[HSE06] 2H-molybdenum disulfide, Ga_Mo (remark: a lower state may be missing; not checked against measurements): (−1/−2) charge transition level above the VBM = 0.92 eV, (−1/−2) charge transition level below the CBM = 0.53 eV
[HSE06 on r²SCAN geometries] amorphous InGaZnO_x (In/Ga/Zn molar ratio 5/1/3), O atom (bonded to 1 In and 2 Ga; 3.05 Å from the defect) at an O vacancy (charge 0; the missing O was bonded to 2 In, 1 Ga and 1 Zn; nearest metals In at 1.6 Å, In at 2.0 Å, Zn at 2.5 Å, Ga at 2.8 Å and Zn at 3.6 Å) (remark: such values missed their lab check; a learned potential made the glass): ¹⁷O quadrupolar coupling constant C_Q = 5.47 MHz
[PBEsol on r²SCAN+rVV10 geometries] short-circuited CoAl(110)/ZrO2(001)/CoAl(110) capacitor with a ferroelectric Pca2_1 film, single-domain film of 8 cation layers, sharp interfaces, CoAl (CsCl structure) strained to the film lattice, P relative to cubic fluorite (remark: the same calculation in r2SCAN+rVV10 missed its lab check; the electrode is strained by up to 6.5%; sensitive to spin; includes any change in the interface's bonding): switching-induced shift of the electron injection barrier (P away from minus toward the electrode) = -0.71 eV
[HSE06] hexagonal La2O3 (P-3m1), vacancy of O, on the O site with 6 La neighbours at a mean 2.73 Å, net spin 0 μB at charge +2 and 1 μB at charge +1, in a metastable form at charge +2 (remark: such values missed their lab check): emission FWHM at 0 K for electron capture in charge state +2 = 0.44 eV
[r²SCAN+rVV10] metal-ferroelectric-metal stack of (001)-oriented P4mm KNbO3 and Pd(001) electrodes at zero bias, 17 cation planes thick, ending in NbO2, fcc Pd strained to fit the film, abrupt single-domain model (remark: not checked against measurements): out-of-plane strain at the film center relative to bulk with the same in-plane lattice parameters = -0.6 %, bulk value of the average out-of-plane cation–anion polar shift = 0.14 angstrom
[LC-ωPBE-D3(BJ)/SMD//B3LYP-D4] reaction in water in which H2SO5 oxidizes the Si–C bond of SiF3-CH3 (a molecular model of an organosilicate low-k material), multi-step oxidation pathway, 3 extra explicit waters, 1 mol L⁻¹ pre-associated etchant (remark: this method missed its lab check; the change with temperature is unreliable; B3LYP-D4 and ωB97M-V disagree, so the saddle may be misplaced): log10(k_Eyring/s⁻¹) per bond at 80 °C with 1 mol/L pre-associated etchant = -14.8, log10(k_Eyring/s⁻¹) per bond at 130 °C with 1 mol/L pre-associated etchant = -12.6
[HSE06-D3//r²SCAN+rVV10] atomic F adsorbed on bare zinc-blende ZnS(110), adsorbate surface density 0.82 × 10¹⁸ m⁻² (remark: the same calculation in r2SCAN+rVV10 missed its lab check; a bond of the surface opens): adsorption energy (negative if bound) = -2.42 eV, binding energy relative to ½ F2 (negative = more stable than ½ F2) = -1.65 eV
[PBEsol] α-cristobalite SiO2(101) slab bearing 4.9 single silanols (≡Si-OH) per square nanometer of surface, band of the antisymmetric Hf-O stretch of O bonded to two Hf (mixed with the motion of the slab's own bonds; one mode per cell) at the reacting site after the step Hf-O-H* + HfCl4 → Hf-O-HfCl3* + HCl (earlier: HfCl4 binds at O-H and loses Cl as HCl, then H2O replaces the grafted group's Cl with OH, releasing HCl (three times)), cell area 1.6 nm² (remark: not checked against measurements; the product may have lower forms; less sure, as it couples to atoms that were held): I_IR per cell (E ⊥ surface) = 5.0 km/mol
[r²SCAN+rVV10] bare Mo(110), full inhibitor layer of phenol (bound by phenol → C6H5O* + ½ H2), 1.54 nm² cell, 2.6 molecules per nm²: average oxygen–molybdenum distance for the bonds that attach the adsorbate to the surface = 2.19 angstrom, average carbon–molybdenum distance for the bonds that attach the adsorbate to the surface = 2.46 angstrom, mean charge of a molecule's largest adsorbed fragment from Bader analysis = -1.47 e, change in cell dipole moment relative to the uninhibited surface, positive with the positive end outward = 0.88 e Å
[ωB97X-D3(BJ)] gaseous Sn(OtBu)4⁻, doublet, anion of: tetrakis(tert-butoxo)tin: minimum center–ligand bond length r(Sn–O) = 2.012 angstrom, maximum centre-to-ligand Sn–O distance = 2.106 angstrom, minimum bond angle θ(O–Sn–O) = 91 deg, largest O–Sn–O bond angle = 169 deg
[a collision-limit estimate on PBE0-D3(BJ)] gas-phase reaction WCl5(NEtMe) → WCl5 + NEtMe (remark: not checked against measurements; spin-orbit coupling is treated only roughly): upper limit of log10 k∞ (k∞ in s⁻¹) at 200 °C = -1.8, upper limit of log10 k∞ (k∞ in s⁻¹) at 300 °C = 1.9, upper limit of log10 k∞ (k∞ in s⁻¹) at 400 °C = 4.5
[PBEsol ΔSCF on r²SCAN+rVV10 geometries] Si(100)-(2×1), with one NH2 and one H on each dimer, and every NH2 on the same side of the row, surface Si atom (bonded to 3 Si, and to F of the adsorbate; 2.9 Å below the adsorbate-free surface's top heavy atom; one of 2 alike) beside reacted ClF3 (split into Cl (on Si) and 3 × F (on Si)), coverage 0.85 per nm² (remark: other products may be lower): Si 2p3/2 BE (vs. E_vac of the adsorbate-free surface, one-point calibration to experiment) = 104.30 eV, Si 2p3/2 chemical shift referenced to the substrate's own Si 2p3/2 line = 0.91 eV
[RPBE//rev-vdW-DF2] the reaction SiH2F2* → SiH2F* + F* on W(110) (remark: not checked against measurements): energy change of the surface reaction, each species adsorbed on its own = 0.24 eV
[ωB97X-D3(BJ)] transition state of the gas-phase silylation Rh(EtCp)(chd) + SiH4 → Rh(SiH3)(chd) + EtCpH, singlet path, step 2 of 2; EtCpH: 1-ethylcyclopentadiene, chd: 1,3-cyclohexadiene: Rh-C internuclear distance for the bond broken in going from reactants to products = 2.18 angstrom, Mayer bond order for the rhodium–carbon bond that undergoes cleavage in the reaction = 1.60, H-Si internuclear distance for the bond broken in going from reactants to products = 2.83 angstrom, Mayer bond order for the hydrogen–silicon bond that undergoes cleavage in the reaction = 0.03, rhodium–silicon distance for the bond that the reaction forms = 2.28 angstrom, Mayer bond order of the Rh–Si bond formed in the reaction = 0.95
[HSE06] polar orthorhombic (Pca21) Hf0.5Zr0.5O2 with Gd on 6.25% of the cation sites and compensating vacancies on 1.56% of the O sites, stress-free, one quasi-random Hf15Zr15Gd2O63 cell, single domain, axis 1 the long one and 3 along the polarization as counted from fluorite (remark: not checked against measurements): 33 component of the piezoelectric strain tensor d = -1.7 pm/V, 31 component of the piezoelectric strain tensor d = -3.5 pm/V, 32 component of the piezoelectric strain tensor d = -2.2 pm/V, 15 component of the piezoelectric strain tensor d = -3.8 pm/V, 24 component of the piezoelectric strain tensor d = 6.4 pm/V, effective piezoelectric coefficient d33,f of a clamped film along c = -3.31 pm/V
[PBEsol + Landauer transport] fcc Rh(111)/FeB-type TiSi(010) interface, stack given from the bottom upwards, 15:3 matched surface cells, coherency strain up to 1.9%, azimuthal misorientation 8° between successive crystals' close-packed rows (remark: the same calculation in r2SCAN missed its lab check on sharp joins of pure metals; an idealized interface; a lower structure may exist): resistance–area product (RA) = 4.26 fΩ m², 1 − T̄ for electrons incident from the lower Rh (T̄ = mean transmission probability) = 92.8 %, mean R for electrons entering the interface from the upper TiSi = 40.9 %, Landauer conductance per unit area = 0.1568 ×10¹⁵ S/m²
[LAK with a full core hole on r²SCAN geometries] amorphous InGaZnO_x (In/Ga/Zn molar ratio 10/1/1), O atom (neighbours Zn at 1.98 Å (which has 5 O), In at 2.19 Å (5 O), In at 2.24 Å (6 O), In at 2.37 Å (6 O); 2.38 Å from the defect) at an O vacancy (charge +2; the missing O was bonded to 2 In and 1 Zn; nearest metals In at 2.1 Å, Zn at 2.2 Å, In at 2.6 Å, In at 3.3 Å and In at 3.4 Å) (remark: such values missed their lab check; a learned potential made the glass): shift in the O K-edge absorption threshold with respect to the same atom without the defect = 0.13 eV, ΔE_centroid (O K-edge XAS, relative to the same atom without the defect) = -0.33 eV
[r²SCAN+rVV10] tetragonal P42/nmc phase of HfO2 with La (3.12% of cation sites) and Sc (3.12% of cation sites), charge-balanced by vacancies on 1.56% of the O sublattice, zero stress, one Hf30LaScO63 special quasirandom structure (SQS) (remark: the tetragonal cell is distorted, and is tetragonal only on average): ρ = 10.201 g/cm^3, effective polar phonon wavenumber = 248 cm^-1
[HSE06 + Boltzmann transport with a constant mean free path] La3Sn4 (Cmcm), r2SCAN structure, axes a < b < c (remark: the same calculation in r2SCAN missed its lab check): apparent carrier conc. n_Hall at 295 K (from magnitude of avg. R_H) = 0.640 ×10²² cm⁻³, Hall mobility at 295 K divided by the mean free path in nm = 2.58 cm²/Vs
[r2SCAN] Au2InGa2 (P63/mmc) (remark: not checked against measurements): Ga p-orbital share of the PDOS at E_F = 45 %
[r²SCAN on r²SCAN+rVV10 geometries] bare wurtzite ZnO(10-10), O atom (in MoO2; bonded to Mo, and to Zn of the surface; one of 2 alike) of the adsorbed product of the step MoO2Cl* → MoO2* + Cl* (earlier: MoO2Cl2 dissociates at its bond to Cl), coverage 0.75 per nm² (remark: the product may have lower forms): ground-state QTAIM charge of O = -0.99 e, O Bader charge (core-hole state, incl. hole charge) = -0.65 e, change in adsorbate Bader electron population from the ground state to the core-hole state (overestimates electron transfer) = 0.50
[PBEsol] tungsten disilicide (WSi2) (I4/mmm), C11b structure, at a constant hydrostatic tensile stress of 2 GPa: cell parameter a = 3.214 angstrom, c-axis lattice parameter = 7.836 angstrom; vs experimental value: WSi2 (I4/mmm) at ambient pressure: a = 3.211 Å
[scalar-relativistic PBE0] pair of neutral V and Ba atoms in vacuum, lowest state found, referenced to the free atoms (remark: not checked against measurements): interaction energy at a separation of 0.3 Å = 8040.0 eV, interaction energy at a separation of 0.35 Å = 5435.7 eV, interaction energy at a separation of 0.4 Å = 3835.9 eV, interaction energy at a separation of 0.45 Å = 2773.3 eV, interaction energy at a separation of 0.5 Å = 2006.3 eV, interaction energy at a separation of 0.6 Å = 1085.9 eV
[r²SCAN with HSE06 band edges + a polaron self-interaction correction] tetragonal perovskite lead titanate, Al_i (remark: a lower state may be missing; the host's gap is unsure): (+3/+2) charge transition level above the VBM = 2.75 eV, (+3/+2) charge transition level below the CBM = 0.30 eV